Within r2SCAN, RhAsS [P2_13] is found to have a high-frequency dielectric constant ε_∞ of 16.89, a min. optical phonon freq. (Γ point) of 146 1/cm, a maximum zone-center phonon frequency with LO-TO splitting of 383 1/cm and an inverse effective dielectric constant (1/ε_∞ − 1/ε_0) of 0.0097.
ScZrCu2 [Fm-3m] was studied in r2SCAN, where its magnetic moment equals 0.00 μ_B/atom.
Cs2KBiF6 [Fm-3m] was studied in r2SCAN+rVV10, where its cell volume per atom equals 21.5 A^3/atom. Measurements on it find a volume of 21.83 Å³/atom (diffraction).
PbAcCuS3 [Cmcm] was studied in r2SCAN, where its cell volume per atom equals 24.9 A^3/atom.
B2S3 [P6_3/m] was studied in r2SCAN+rVV10, where its mass density equals 1.91 g/cc, its energy above the convex hull of competing phases equals 20 meV/atom and its cohesive energy equals 4.83 eV per atom. As measured, B2S3 (amorphous) has a density of 1.55 g/cm³ (298 K). As measured, B2S3 (phase not stated) has a cohesive energy of 4.4 eV per atom (heats of formation).
K2Cd2SnSb [P-6m2] was studied in r2SCAN (remark: the magnetic order is undecided), where its maximum local magnetic moment equals 0.13 μB, its magnetisation μ_0M equals 0.03 T and its abs((N_↑ − N_↓)/(N_↑ + N_↓)) at E_F equals 53 %.
Within HSE06, CsCu3O2 [P-3m1] is found to have a formation energy per atom of -0.79 eV per atom.
inverse spinel MgGa2O4 [Imma] was studied in DD-r2SCANH with spin-orbit coupling, where its calculated energy gap equals 6.00 eV.
Within DD-r2SCANH with spin-orbit coupling, ZrTiO4 [Pnc2] is found to have a calculated energy gap of 5.26 eV. When ZrTiO4 (alloy, Pbcn) is measured, the band gap is 3.65 eV (diffuse reflectance at room temperature).
Within PBEsol, CaPd3Si2 [P6/mmm] is found to have a mass density of 6.88 g/cc and an electronic density of states at the Fermi level N(E_F) of 0.49 per eV per atom.
BaNiGe [Pnma] was studied in r2SCAN, where its cell volume per atom equals 25.2 A^3/atom. Experimentally, it has a volume of 25.03 Å³/atom (293 K, diffraction).
NbS2Cl2 [P-1] was studied in r2SCAN+D4, where its cell volume per atom equals 22.4 A^3/atom. Experimentally, NbS2Cl2 (C2/m) has a volume of 21.90 Å³/atom (diffraction).